Calculated properties

1. MgAu₃ intermetallic [#194]: PET-OMat-S (machine-learned potential) (remark: without LO-TO splitting) top optical phonon 204 cm⁻¹
2. CsLiTa2O6 [Fm-3m], at 2.5 GPa: PBEsol lowest optical phonon at the zone centre (negative if imaginary) -208.9 cm⁻¹
3. ordered Na₀.₅Li₀.₅MnO₂ [#3], -1% axial strain in the [001] direction: PBEsol lattice constant a 2.817 Å, lattice constant b 5.993 Å, lattice constant c 4.685 Å, density 4.279 g/cm³, mean distance to the nearest neighbour 1.975 Å, shortest distance from O to its first shell of neighbours 1.876 Å
4. magnesium tin zinc oxide (MgSnZn₂O₄) [#12]: LDA (remark: doubtful: it includes the strain energy of another functional's geometry) energy of formation -1.78 eV per atom
5. scandium tantalum oxide (ScTaO₄) [#115], at 4 GPa: LDA change in volume -1.782 %
6. ordered Sr₀.₅Ca₀.₅CuO₂ [#139], +1% (001) biaxial strain, out-of-plane dimension fixed: PBE (remark: doubtful) mean in-plane stress, positive in tension 3.693 GPa
7. ordered Cd₀.₅Zn₀.₅S₀.₇₅Te₀.₂₅ [#156]: PBE+D3 energy of formation -0.65 eV per atom
8. LaBiAl2O6 [I-42m], -0.75% uniaxial strain along [100]: r2SCAN (remark: doubtful) hole mass (harmonic mean over directions) 1.200 m_e
9. CdZnHf4O10 [Amm2]: r2SCAN calculated smallest direct gap 4.178 eV
10. silver chromium sulfide (AgCrS₂) [#166], with the lattice vectors of AuCrS₂: PBE largest spin moment on one atom 2.749 μB [experimental value: AgCrS2 (R3m): ordered moment 2.66 μB (for Cr, at 1.5 K, by neutron diffraction, on a powder)]
11. ordered Sn₀.₈₇₅Si₀.₁₂₅ [#215]: MACE-MPA-0 (machine-learned potential) volume 33.4 Å³ per atom
12. GaB₃P₂Sb₂ [#160]: SevenNet-l3i5 (machine-learned potential) lowest optical phonon at the zone centre (negative if imaginary) 68.73 cm⁻¹